First-principles data

| crystal | symmetry | system | experiment | method | remark | result |
|---|---|---|---|---|---|---|
| Cd2Hg4STe5 | P3m1 | - | - | r²SCAN+rVV10+SOC | doubtful: the gap is so narrow that the bands may be crossed or inverted | calculated smallest direct gap 0.052 eV |
| monoclinic ordered Zn$_{0.5}$Hg$_{0.5}$O | C2/c, no. 15 | -3% isotropic strain within the (001) plane | - | HSE06 | - | calculated smallest direct gap 2.309 eV |
| tetragonal KCdAs (potassium cadmium arsenide) | P4/nmm, no. 129 | - | - | GGA-PBEsol | - | calculated smallest direct gap 0.179 eV |
| orthorhombic RbInSe (rubidium indium selenide) | Cmcm, no. 63 | uniaxially strained by -1% along [010] | - | r²SCANh | - | calculated smallest direct gap 0.611 eV |
| cubic barium oxide | F$\bar{4}$3m, no. 216 | - | BaO (NaCl type, Fm-3m): smallest direct gap = 3.98 eV (single crystal, 2 K, direct gap at X point) | LDA | - | calculated smallest direct gap 3.539 eV |
| orthorhombic Cu$_{2}$SiS$_{2}$Te | Imm2, no. 44 | - | - | HSEsol | - | calculated smallest direct gap 1.876 eV |
| MgCa3O4 | Pmmm | - | - | HSE06 | - | calculated smallest direct gap 5.678 eV |
| tetragonal NaLaHfO$_{4}$ (sodium lanthanum hafnium oxide) | P4/nmm, no. 129 | same cell size and shape as NaLaTiO$_{4}$ | - | GW (G0W0@r²SCAN) | - | calculated smallest direct gap 5.386 eV |
| monoclinic InPbI$_{2}$Br | Cm, no. 8 | same cell size and shape as InSnI$_{2}$Br | - | r²SCAN+rVV10+SOC | - | calculated smallest direct gap 1.267 eV |
| tetragonal Ca$_{4}$AsSbO | I4mm, no. 107 | +1.6% isotropic strain within the (100) plane | - | GGA-PBEsol | - | calculated smallest direct gap 1.142 eV |
| monoclinic PbZn$_{3}$Se$_{2}$Te$_{2}$ | Cm, no. 8 | - | - | DD-r²SCANH | - | calculated smallest direct gap 2.219 eV |
| monoclinic magnesium sesquicarbide | C2/m, no. 12 | uniaxially strained by +2.4% along [001] | - | DD-RSH-CAM | - | calculated smallest direct gap 3.175 eV |
| monoclinic H$_{2}$CdO$_{2}$ | - | - | - | revPBE0 | - | calculated smallest direct gap 4.400 eV |
| antiferrodistortive strontium titanate | - | uniaxially strained by +1% along [100] | unstrained SrTiO3 (perovskite, I4/mcm): band gap = 3.26 eV (single crystal, 3 K, optical absorption) | PBEsol0 | - | calculated smallest direct gap 4.012 eV |
| cubic ordered Cd$_{0.75}$Zn$_{0.25}$O | P$\bar{4}$3m, no. 215 | -0.5% isotropic strain within the (110) plane | unstrained Cd0.75Zn0.25O (alloy, Fm-3m): optical gap = 2.8 eV | HISS | - | calculated smallest direct gap 2.024 eV; strain energy 0.363 meV/atom; half-trace of the in-plane stress tensor (compression negative) -0.783 GPa |
| monoclinic CaCdAl$_{8}$O$_{14}$ (calcium cadmium aluminum oxide) | C2, no. 5 | +1.5% strain along the [010] axis, no transverse cell relaxation | - | LDA | - | calculated smallest direct gap 3.181 eV |